## GaAl2P3 (space group Cc)
PBE results
unit-cell parameter a: 6.744 Å
b-axis length: 11.68 Å
length of lattice vector c: 6.744 Å
crystallographic density Dx: 2.873 g/cm³
mean nearest-neighbour (NN) spacing: 2.383 Å
lattice angle β of the conventional cell: 109.5 degrees

## monoclinic Zn₄Mg₃O₇ (space group Cm), substitutional N on the O site (site 1 of 7), doped with 7.14% nitrogen
LDA results
total spin moment ms of the cell: 1 μB
highest spin magnetic moment among all atomic sites: 0.574 μB

## Li3Cd3Ag6Sn4 (space group Cm)
PET-MAD-S 1.6 (machine-learned potential) results
ΔEf: -0.11 eV/atom

## AlPO4 (space group P21), (001) surface, 4.5 Å film
LDA results
calculated minimum direct band gap: 5.550 eV

## zincblende Sn₀.₅Si₀.₅, substitutional B on the Sn site, 1/16 substitution
PBEsol results
substitutional energy: 0.64 eV

## rhombohedral TaAsCl (space group R3m), 2D sheet, N = 2 layers
PBE+D3(BJ) results
density of electronic states g(E) within roughly 0.2 eV on either side of the Fermi level: 0.495 states/eV per atom

## B20 NiSi
LAK results
density of electronic states g(E) within roughly 0.4 eV on either side of the Fermi level: 0.333 states/eV per atom

## monoclinic ScLaY₂Si₄O₁₄ (space group C2)
MACE-MPA-0 (machine-learned potential) results
aggregate shear-wave velocity VS: 3.510 km s⁻¹
Debye temperature (elastic): 493.8 K

## SiSe2 (space group P3121)
MACE-MPA-0 (machine-learned potential) results
volume: 26.3 Å³/atom
observed: SiSe2 (Ibam): volume = 28.25 Å³/atom (diffraction)

## monoclinic BiSb₅Se₃Te₆ (space group Cm), neutral missing Te atom (site 5 of 6), 45-atom supercell, referenced to the pure elements
PBEsol+D3(BJ) results
remark: doubtful: it includes the strain energy of another functional's geometry
formation energy: 1.96 eV

## HfMoN2 (space group P-6m2), (11-20) surface, 3.6 Å film
PET-OMAD-S (machine-learned potential) results
γ_surf: 1.49 J m-2

## cubic FeSr₂H₆ (space group Fm3̄m), neutral missing H atom, 36 atoms per supercell
PBE results
total spin moment ms of the cell: 1 μB
highest spin magnetic moment among all atomic sites: 0.504 μB